- magnesium germanium nitride (MgGeN₂) (R3m), +2% isotropic strain within the (0001) plane: DFT-PBEsol calculated bandgap 0.00 eV; vs observed: MgGeN2 (Pna21): band gap = 4.28 eV (film, optical transmittance)